With PET-OMAD-S (machine-learned potential), we obtain for PtPdTe3Se (P3m1, no. 156) a bulk modulus B0 of 68 GPa.
Calculations on Ba2TiTaO6 (Fm-3m, no. 225) with LAK yield a reflectance (589 nm) of 5.115 %, a real part of the complex refractive index at 589 nm of 1.571, an imaginary part of the refractive index at 589 nm of 0.111, a real part of the complex refractive index at 193 nm of 2.175 and an imaginary part of the refractive index at 193 nm of 1.131.
Calculations on TiSn3S7Te (P3m1, no. 156) (+2.4% uniaxial strain along [11-20], other dimensions held) with HSE06 yield a calculated VBM–CBM gap of 0.0 eV.
With LDA+U, we obtain for nickel tantalate (NiTa2O6) (Cmmm, no. 65) (remark: not the ground state) a largest on-site spin moment of 1.770 μB. Experiment gives NiTa2O6 (P42/mnm) an ordered moment of 1.6 μB (for Ni, 1.5 K, neutron powder diffraction).
Calculations on Cu2BiSbS2H4 (Amm2) with r²SCAN yield a theoretical density of 5.306 g/cm^3, a mean nearest-neighbour distance of 2.060 Å, a unit-cell edge length a of 6.496 Å, a length of lattice vector b of 3.868 Å, a cell length c of 13.10 Å and a H-site bond distance averaged over the first neighbor shell of 2.312 Å.
With HISS, we obtain for MnFe2Ga (P4/mmm, no. 123) (remark: doubtful) a V/N of 14 A^3/atom.
Calculations on Ti2Fe2In (P4/mbm) with PBEsol+DMFT yield a largest persistent d-electron local moment in the paramagnet of 0.797 μB, a largest instantaneous d-electron local moment of 1.886 μB and a quasiparticle mass enhancement factor m*/mb of 1.809.
With r²SCAN, we obtain for Au7Ag2 (P-31m, no. 162) a V/N of 17 A^3/atom.
With LDA, we obtain for Pt2Cu3Al5 (P4/mmm, no. 123) a density of electronic states g(E) within roughly 0.2 eV on either side of the Fermi level of 0.277 states/eV per atom.
With PET-OMAD-S (machine-learned potential), we obtain for V6C3O (R3, no. 146) a bulk modulus B0 of 256 GPa.
With LDA, we obtain for FeMn3Ni3 (R3m, no. 160) (-0.8% uniaxial strain along [0001]) a density of electronic states g(E) within roughly 0.2 eV on either side of the Fermi level of 1.497 states/eV per atom.
With LDA, we obtain for CsSnBiBr6 (P-31m) (remark: doubtful: it includes the strain energy of another functional's geometry) a configurational energy (P312 ordering taken as zero) of 53.53 meV per atom.